r2SCAN+D4 run on Hg2Tb [P6/mmm, hexagonal] finished: mean atomic volume = 23.5 Å³/atom
DFT-r2SCAN run on Ba2TiS4 [Pnma] finished: mean atomic volume = 27.9 Å³/atom; vs measured: volume 27.27 Å³/atom (diffraction)
DFT-r2SCAN run on Ni2Ta4C [Fd-3m, cubic] finished: mean atomic volume = 14.0 Å³/atom
DFT-r2SCAN run on NbFeO4 [C2/m, monoclinic] finished: mean atomic volume = 12.7 Å³/atom; vs measured: volume 12.11 Å³/atom (diffraction)
DFT-r2SCAN run on Rb4BaF5 [I4/m] finished: mean atomic volume = 32.0 Å³/atom
DFT-r2SCAN run on Ga2Nb3 [P4/mbm, tetragonal] finished: mean atomic volume = 16.7 Å³/atom; vs measured: volume 16.77 Å³/atom (diffraction)
DFT-HSE06 run on NaLaW2O8 [I-4] finished: mean atomic volume = 14.0 Å³/atom
vdW-DF3-opt2 run on MgThC [P4/nmm, tetragonal] finished: mean atomic volume = 20.0 Å³/atom
rev-vdW-DF2 run on ilmenite SnCdO3 finished: mean atomic volume = 13.2 Å³/atom
r2SCAN+rVV10 run on TiPbS2 [R-3m, rhombohedral] finished: mean atomic volume = 21.9 Å³/atom
DFT-HSE06 run on CdCu2SiTe2S2 [Fmm2, orthorhombic] finished: mean atomic volume = 23.6 Å³/atom
DFT-r2SCAN run on Co4MnVSi2 [R-3m, rhombohedral] finished: mean atomic volume = 11.1 Å³/atom
DFT-r2SCAN run on cubic perovskite AlLaO3 finished: mean atomic volume = 10.9 Å³/atom; vs measured: volume 11.08 Å³/atom (diffraction)
DFT-r2SCAN run on Rh2CaB2 [Fddd, orthorhombic] finished: mean atomic volume = 14.4 Å³/atom; vs measured: volume 14.29 Å³/atom (diffraction)
r2SCAN+rVV10 run on Au2SrGeS4 [I222, orthorhombic] finished: mean atomic volume = 23.6 Å³/atom
r2SCAN+U run on Cr3Y2O12 [Fddd, orthorhombic] finished: mean atomic volume = 13.9 Å³/atom
DFT-r2SCAN run on PbSe2 [Fd-3m] finished: mean atomic volume = 29.8 Å³/atom
DFT-r2SCAN run on L10 ZnPd [P4/mmm, tetragonal] finished: mean atomic volume = 13.9 Å³/atom; vs measured: volume 14.06 Å³/atom (diffraction)
B3LYP run on MgZnS2 [Pna21] finished: mean atomic volume = 22.0 Å³/atom
DFT-r2SCAN run on Ge3Te4 [Pnma, orthorhombic] finished: mean atomic volume = 31.7 Å³/atom
r2SCAN+U run on α-V2Cu3O8 finished: mean atomic volume = 12.0 Å³/atom; vs measured: volume 11.98 Å³/atom (diffraction)
DFT-PBEsol run on ordered Hf0.2Zr0.8N [I4/m, tetragonal] finished: mean atomic volume = 11.7 Å³/atom
r2SCAN+rVV10 run on CsHg2Cl5 [P21/m] finished: mean atomic volume = 29.0 Å³/atom
DFT-r2SCAN run on Pd4HgTe3 [Imm2, orthorhombic] finished: mean atomic volume = 21.2 Å³/atom
r2SCAN+U run on Ni2MgO4 [I4_1/amd, tetragonal] finished: mean atomic volume = 10.0 Å³/atom
r2SCAN+rVV10 run on Mg3WO6 [R-3] finished: mean atomic volume = 10.8 Å³/atom
r2SCAN+rVV10 run on La2Si3 [Imm2, orthorhombic] finished: mean atomic volume = 25.0 Å³/atom
DFT-r2SCAN run on GdAl2 [Fd-3m] finished: mean atomic volume = 20.5 Å³/atom
DFT-r2SCAN run on Ce2PSe [I4_1/amd, tetragonal] finished: mean atomic volume = 27.0 Å³/atom
DFT-r2SCAN run on ZnCr5Se8 [C2/m] finished: mean atomic volume = 20.1 Å³/atom
DFT-r2SCAN run on NbCu3Te3S [R3m, rhombohedral] finished: mean atomic volume = 25.1 Å³/atom
DFT-r2SCAN run on PrCaSi3 [Cmcm, orthorhombic] finished: mean atomic volume = 22.2 Å³/atom